Computed values

rhombohedral Sc3GaO6 (No. 148) by HSE → ω_max(Γ) in HSE06 without LO-TO splitting 699 cm^-1, maximum IR mode intensity calculated with HSE06 2092 km/mol per formula unit, total IR intensity per unit volume (HSE06) 82.65 km/mol per Å³, relative contribution of the most intense peak to the total infrared intensity at the HSE06 level 22 %, position of the strongest IR peak (HSE06) 386 cm^-1
cubic Ga7AlP8 (No. 216) by HSE → ω_max(Γ) in HSE06 without LO-TO splitting 437 cm^-1, dS/dΩ of the strongest Raman line within 150–450 cm⁻¹ (HSE06) 364.7 10⁻⁹ per cm and steradian, HSE06 differential Raman cross section per unit volume summed over all non-LO lines between 150 and 450 cm⁻¹ 609.4 10⁻⁹ per cm and steradian, HSE06 peak area of the strongest Raman mode in the 150–450 cm⁻¹ region, normalized to the area of the entire spectrum 58 %, wavenumber of the most intense Raman band in the 150–450 cm⁻¹ region at the HSE06 level 361 cm^-1
trigonal Al2HfF6 (No. 164) by HSE06+D3 → ω_max(Γ) in HSE06 without LO-TO splitting 656 cm^-1
tetragonal Zr3TiO8 (No. 121) by HSE → ω_max(Γ) in HSE06 without LO-TO splitting 764 cm^-1, maximum IR mode intensity calculated with HSE06 5482 km/mol per formula unit, total IR intensity per unit volume (HSE06) 121.18 km/mol per Å³, relative contribution of the most intense peak to the total infrared intensity at the HSE06 level 34 %, position of the strongest IR peak (HSE06) 525 cm^-1
SiS (Cmcm) by HSE06+D3 (remark: relaxed again into space group Cmc2_1, with a volume 9% smaller than its try's) → ω_max(Γ) in HSE06 without LO-TO splitting 617 cm^-1
Cu2ZnSiTeS3 (Cm) by HSE → ω_max(Γ) in HSE06 without LO-TO splitting 498 cm^-1, maximum IR mode intensity calculated with HSE06 550 km/mol per formula unit, total IR intensity per unit volume (HSE06) 13.66 km/mol per Å³, relative contribution of the most intense peak to the total infrared intensity at the HSE06 level 25 %
tetragonal CuZn2AlTe4 (No. 121) by HSE → ω_max(Γ) in HSE06 without LO-TO splitting 309 cm^-1, dS/dΩ of the strongest Raman line within 150–450 cm⁻¹ (HSE06) 167.5 10⁻⁹ per cm and steradian, HSE06 differential Raman cross section per unit volume summed over all non-LO lines between 150 and 450 cm⁻¹ 229.6 10⁻⁹ per cm and steradian, HSE06 peak area of the strongest Raman mode in the 150–450 cm⁻¹ region, normalized to the area of the entire spectrum 11 %, wavenumber of the most intense Raman band in the 150–450 cm⁻¹ region at the HSE06 level 154 cm^-1
orthorhombic IrPTe (No. 61) by HSE06+D3 → ω_max(Γ) in HSE06 without LO-TO splitting 444 cm^-1, HSE06 Raman efficiency of the most intense line above 50 cm⁻¹ 3290.0 10⁻⁹ per cm and steradian, area of the most intense Raman band as a percentage of the total spectral area (HSE06) 22 %, HSE06 differential Raman cross section per unit volume summed over all non-LO lines above 50 cm⁻¹ 14931.7 10⁻⁹ per cm and steradian
spinel Na2MoO4 by HSE → ω_max(Γ) in HSE06 without LO-TO splitting 938 cm^-1, HSE06 Raman efficiency of the most intense line above 50 cm⁻¹ 89.1 10⁻⁹ per cm and steradian, HSE06 differential Raman cross section per unit volume summed over all non-LO lines above 50 cm⁻¹ 218.1 10⁻⁹ per cm and steradian, area of the most intense Raman band as a percentage of the total spectral area (HSE06) 41 %; vs measured: highest zone-centre phonon 888 cm⁻¹ (cubic spinel, powder, 300 K, Raman spectroscopy)
MgMnGa4Se8 (P-4) by HSE → ω_max(Γ) in HSE06 without LO-TO splitting 298 cm^-1, maximum IR mode intensity calculated with HSE06 699 km/mol per formula unit, total IR intensity per unit volume (HSE06) 8.42 km/mol per Å³, relative contribution of the most intense peak to the total infrared intensity at the HSE06 level 23 %, position of the strongest IR peak (HSE06) 236 cm^-1
trigonal K2GeF6 (No. 164) by HSE → ω_max(Γ) in HSE06 without LO-TO splitting 613 cm^-1, maximum IR mode intensity calculated with HSE06 576 km/mol per formula unit, total IR intensity per unit volume (HSE06) 12.34 km/mol per Å³, relative contribution of the most intense peak to the total infrared intensity at the HSE06 level 35 %, position of the strongest IR peak (HSE06) 591 cm^-1; vs measured: highest zone-centre phonon 630 cm⁻¹ (powder, Raman)
cubic Ni3Sb4O6F6 (No. 217) by HSE → ω_max(Γ) in HSE06 without LO-TO splitting 733 cm^-1, maximum IR mode intensity calculated with HSE06 3591 km/mol per formula unit, total IR intensity per unit volume (HSE06) 32.95 km/mol per Å³, relative contribution of the most intense peak to the total infrared intensity at the HSE06 level 41 %, position of the strongest IR peak (HSE06) 733 cm^-1
chalcopyrite CuAlSe2 by HSE → ω_max(Γ) in HSE06 without LO-TO splitting 370 cm^-1, maximum IR mode intensity calculated with HSE06 387 km/mol per formula unit, total IR intensity per unit volume (HSE06) 11.16 km/mol per Å³, relative contribution of the most intense peak to the total infrared intensity at the HSE06 level 40 %
tetragonal CaCu2O4 (No. 88) by HSE → ω_max(Γ) in HSE06 without LO-TO splitting 691 cm^-1, maximum IR mode intensity calculated with HSE06 1193 km/mol per formula unit, total IR intensity per unit volume (HSE06) 44.14 km/mol per Å³, relative contribution of the most intense peak to the total infrared intensity at the HSE06 level 35 %, position of the strongest IR peak (HSE06) 673 cm^-1
ZnNbO3F (P21/m) by HSE → ω_max(Γ) in HSE06 without LO-TO splitting 962 cm^-1
cubic Na6MgBr8 (No. 225) by HSE → ω_max(Γ) in HSE06 without LO-TO splitting 238 cm^-1, maximum IR mode intensity calculated with HSE06 714 km/mol per formula unit, total IR intensity per unit volume (HSE06) 4.37 km/mol per Å³, relative contribution of the most intense peak to the total infrared intensity at the HSE06 level 39 %, position of the strongest IR peak (HSE06) 132 cm^-1
orthorhombic KTb2CuTe4 (No. 63) by HSE → ω_max(Γ) in HSE06 without LO-TO splitting 161 cm^-1, HSE06 Raman efficiency of the most intense line above 50 cm⁻¹ 480.9 10⁻⁹ per cm and steradian, HSE06 differential Raman cross section per unit volume summed over all non-LO lines above 50 cm⁻¹ 2152.2 10⁻⁹ per cm and steradian, area of the most intense Raman band as a percentage of the total spectral area (HSE06) 22 %
CuGaAl4Se8 (P-42m) by HSE → ω_max(Γ) in HSE06 without LO-TO splitting 429 cm^-1, maximum IR mode intensity calculated with HSE06 1489 km/mol per formula unit, total IR intensity per unit volume (HSE06) 12.22 km/mol per Å³, relative contribution of the most intense peak to the total infrared intensity at the HSE06 level 36 %
pyrochlore Gd2Sn2O7 by HSE → ω_max(Γ) in HSE06 without LO-TO splitting 744 cm^-1, HSE06 Raman efficiency of the most intense line above 50 cm⁻¹ 89.4 10⁻⁹ per cm and steradian, HSE06 differential Raman cross section per unit volume summed over all non-LO lines above 50 cm⁻¹ 237.0 10⁻⁹ per cm and steradian, area of the most intense Raman band as a percentage of the total spectral area (HSE06) 38 %; vs measured: highest zone-centre phonon 741 cm⁻¹ (Raman)
rhombohedral PbZrO3 (No. 148) by HSE06+D3 → ω_max(Γ) in HSE06 without LO-TO splitting 667 cm^-1, relative contribution of the most intense peak to the total infrared intensity at the HSE06 level 40 %, maximum IR mode intensity calculated with HSE06 2436 km/mol per formula unit, total IR intensity per unit volume (HSE06) 75.24 km/mol per Å³, position of the strongest IR peak (HSE06) 381 cm^-1
SrSn3Te4 (P4/mmm) by HSE → ω_max(Γ) in HSE06 without LO-TO splitting 151 cm^-1
P2-NaCoO2 by HSE → ω_max(Γ) in HSE06 without LO-TO splitting 684 cm^-1, maximum IR mode intensity calculated with HSE06 1385 km/mol per formula unit, total IR intensity per unit volume (HSE06) 46.15 km/mol per Å³, relative contribution of the most intense peak to the total infrared intensity at the HSE06 level 81 %, position of the strongest IR peak (HSE06) 558 cm^-1; vs measured: NaCoO2 (alpha, three-layer hexagonal cell, R-3m): highest zone-centre phonon 586.4 cm⁻¹ (powder, 300 K, Raman)
orthorhombic RbAg2AsS4 (No. 23) by HSE → ω_max(Γ) in HSE06 without LO-TO splitting 412 cm^-1, dS/dΩ of the strongest Raman line within 150–450 cm⁻¹ (HSE06) 1436.6 10⁻⁹ per cm and steradian, HSE06 differential Raman cross section per unit volume summed over all non-LO lines between 150 and 450 cm⁻¹ 2641.9 10⁻⁹ per cm and steradian, HSE06 peak area of the strongest Raman mode in the 150–450 cm⁻¹ region, normalized to the area of the entire spectrum 43 %, wavenumber of the most intense Raman band in the 150–450 cm⁻¹ region at the HSE06 level 378 cm^-1
4H-ZnS by HSE → ω_max(Γ) in HSE06 without LO-TO splitting 340 cm^-1, dS/dΩ of the strongest Raman line within 150–450 cm⁻¹ (HSE06) 6.8 10⁻⁹ per cm and steradian, HSE06 differential Raman cross section per unit volume summed over all non-LO lines between 150 and 450 cm⁻¹ 14.8 10⁻⁹ per cm and steradian, HSE06 peak area of the strongest Raman mode in the 150–450 cm⁻¹ region, normalized to the area of the entire spectrum 37 %, wavenumber of the most intense Raman band in the 150–450 cm⁻¹ region at the HSE06 level 274 cm^-1; vs measured: ZnS (F-43m): highest zone-centre phonon 277.5 cm⁻¹ (16 K, Raman scattering)